Q: What does DFT (LDA) give for CuSiO3 in Pmma, No. 51 (-0.8% biaxial strain parallel to (001)) (remark: not the ground state)?
A: The calculated energy gap is 0.0 eV.
When unstrained CuSiO3 (dehydrated dioptase, R-3) is measured, the band gap is 3.52 eV (powder, 300 K, UV-VIS reflectance).

Task: estimate the hybrid DFT (HSE06) result for Mn4FeRu3Ni4Ga4 in P-43m, No. 215 (-0.75% [111] uniaxial strain).
Answer: magnetic moment per atom 1.3 Bohr magnetons per atom

Task: estimate the DFT (LDA) result for LaCoSn in P4/nmm, No. 129.
Answer: magnetic moment per atom 0.2 Bohr magnetons per atom

Task: estimate the DFT (r2SCAN) result for Mg3AuIn2 in P4/mmm, No. 123.
Answer: atomic volume 21 Å^3/atom